1. Ca6Al2O (C2/m): HSE12s calculated band gap 0.00 eV
2. α-zinc diphosphide, +1.5% shear strain between [001] and [100]: DFT-HSE06 calculated smallest direct gap 2.327 eV; vs observed: unstrained ZnP2 (P41212): smallest direct gap = 2.46 eV (optical spectra)
3. nickel palladium sulfide Ni2PdS4 (#65): optB88-vdW volume 16.0 Å³/atom
4. cesium zinc gallium fluoride CsZnGaF6 (#149): r2SCAN+SOC (remark: doubtful) hole mass (harmonic mean over directions) 5.732 m_e